Computed values

crystal, measured, functional, a-axis length [angstrom]
cubic SiB6, a = 4.13 Å (diffraction), optB86b-vdW, 4.134